1. trigonal GaInNSb(11-20) surface (P3m1, #156), 3.9 Å film: DFT-PBEsol EA 3.59 eV
2. orthorhombic SnTiSe4(110) surface (Imma, #74), 5.2 Å film: DFT-PBEsol EA 5.15 eV
3. wurtzite MgO(11-20) surface (P6_3mc, #186), 6.6 Å film: DFT-PBEsol EA 2.63 eV [experiment: MgO (Fm-3m): electron affinity 1 eV]
4. rhombohedral TiHf2Se6 (R-3, #148), nanosheet, 1 layer: DFT-r2SCAN EA 5.25 eV
5. hexagonal WSeTe (P6_3mc, #186), nanosheet, 2 layers: DFT-PBE (remark: doubtful) EA 4.40 eV
6. rhombohedral LaNaOSe(11-20) surface (R3m, #160), 12.0 Å film: HSE06@PBE EA 2.08 eV
7. orthorhombic Al2Sc3N5(010) surface (Immm, #71), 4.4 Å film: DFT-PBEsol EA 2.66 eV
8. stishovite (SiO2), (001)-oriented surface, 4.0 Å film: PW91 EA 5.04 eV [experiment: SiO2 (amorphous): electron affinity 0.9 eV (300 K, approximate)]
9. tetragonal SiS2 (I-42d), (110) surface, 9.5 Å film: PBE+D3 EA 4.33 eV
10. Ga4PAs3 (Cm), (010) surface, 4.0 Å film: DFT-PBEsol EA 3.71 eV
11. Hf4TeS7, nanosheet: DFT-r2SCAN EA 5.03 eV
12. anatase TiO2(110) surface (I4_1/amd, #141), 6.6 Å film: DFT-PBEsol EA 4.23 eV [experiment: TiO2 (anatase, I41/amd): electron affinity 4.1 eV (conduction band minimum relative to vacuum)]
13. orthorhombic B3Sb2As(100) surface (Imm2, #44), 3.6 Å film: SCAN EA 4.11 eV
14. MgZnTe2 (P3m1), (11-20) surface, 4.5 Å film: r2SCAN+rVV10 EA 2.86 eV
15. orthorhombic Ga2In3As5(100) surface (Imm2, #44), 4.2 Å film: WC EA 3.53 eV
16. trigonal B2NP(11-20) surface (P3m1, #156), 5.8 Å film: revPBE EA 4.20 eV
17. 2H-WTe2 (P6_3/mmc, #194), nanosheet, 2 layers: RPBE EA 3.47 eV
18. GaAlPSb (R3m), (11-20) surface, 6.2 Å film: DFT-PBE EA 4.84 eV
19. tetragonal Zn2CdS3(100) surface (I-4m2, #119), 7.9 Å film: PBE+U EA 3.96 eV
20. wurtzite AlSb(11-20) surface, 8.7 Å film: HSE06@PBE EA 3.50 eV [experiment: AlSb (zincblende, F-43m): electron affinity 3.64 eV (300 K)]
21. rhombohedral GaInPSb(11-20) surface (R3m, #160), 8.6 Å film: DFT (LDA) EA 4.07 eV
22. w-BN(11-20) surface, 5.1 Å film: DFT-PBEsol EA 2.78 eV [experiment: BN (cubic, F-43m): electron affinity -0.3 eV]
23. ZrSnS4 (P2/m), sheet, 3 layers: rVV10 EA 6.59 eV
24. monoclinic Zn2SrN2(110) surface (P2/m, #10), 10.2 Å film: vdW-DF EA 2.57 eV
25. orthorhombic Ti2SeS(100) surface (Imm2, #44), 6.7 Å film: DFT-PBE EA 3.81 eV
26. θ-Al2O3(100) surface, 5.8 Å film: PBE0@PBE EA 2.04 eV [experiment: Al2O3 (phase not stated): electron affinity 1 eV]
27. trigonal GaInSe2 (P3m1, #156), nanosheet, 2 layers: r2SCAN+D4 (remark: doubtful) EA 4.59 eV
28. Zr2S2TeSe, sheet: DFT-PBE EA 5.10 eV
29. t-HfO2(100) surface, 7.2 Å film: DFT-PBE EA 2.11 eV [experiment: HfO2 (phase not stated): electron affinity 2.5 eV]
30. Ga3As2Sb (I-4m2), (100) surface, 4.2 Å film: BLYP EA 3.52 eV
31. rock-salt CaSe (Fm-3m), (110) surface, 8.4 Å film: revTPSS EA 2.30 eV [experiment: CaSe (Fm-3m): electron affinity 2.32 eV (temperature dependence of conductivity and thermionic emission)]
32. orthorhombic Ta2O5(010) surface (Cmmm, #65), 19.7 Å film: optB88-vdW EA 4.83 eV [experiment: Ta2O5 (phase not stated): electron affinity 3.3 eV]